* TiZrN2 in C2/m, +1.6% uniaxial strain along [010]: PET-OMAD-S (machine-learned potential) atomic volume 10.6 Å³ per atom
* Pd2LaMg in R-3m: SCAN atomic volume 21.6 Å³ per atom
* PtB in Cmcm: DFT (r2SCAN) atomic volume 10.8 Å³ per atom [lab value: PtB (P63/mmc): volume = 9.91 Å³/atom (diffraction)]
* PbRuBa2S6 in P4/mmm: DFT (PBEsol) atomic volume 24.4 Å³ per atom
* In2ScSiO2 in C2/c, under an applied pressure of 1 GPa: CHGNet 0.3.0 (machine-learned potential) atomic volume 17.9 Å³ per atom
* Sc2Pd2Ge3 in Cmcm: DFT (PBEsol) atomic volume 17.2 Å³ per atom
* infinite-layer NiYO2: DFT (PBEsol) atomic volume 11.2 Å³ per atom
* Pb2RuCaO6 in R-3: PET-OMat-S (machine-learned potential) atomic volume 14.2 Å³ per atom
* PdNi2Ag2In in P3m1: DFT (PBEsol) atomic volume 14.7 Å³ per atom
* TiNa2N2 in P-3m1: DFT (PBEsol) atomic volume 14.7 Å³ per atom
* CrMo4Si3 in I4/mcm, -1% (100) biaxial strain: DFT (r2SCAN) atomic volume 13.5 Å³ per atom
* MoZrSi2C4 in P3m1, P3m1 chemical order, 30% hetero-pairs: DFT (r2SCAN) atomic volume 12.4 Å³ per atom
* SnGeSe2 in C2/m, +2% uniaxial strain along [0001]: PET-MAD-S 1.6 (machine-learned potential) atomic volume 25.0 Å³ per atom
* Hf2Sn3S2Se8 in P3m1: SevenNet-l3i5+D3(BJ) (machine-learned potential) atomic volume 24.9 Å³ per atom
* Fe10CoPd in P-1: DFT (r2SCAN) atomic volume 12.0 Å³ per atom
* Mn2RhN in P-6m2: SevenNet-0 (machine-learned potential) atomic volume 10.9 Å³ per atom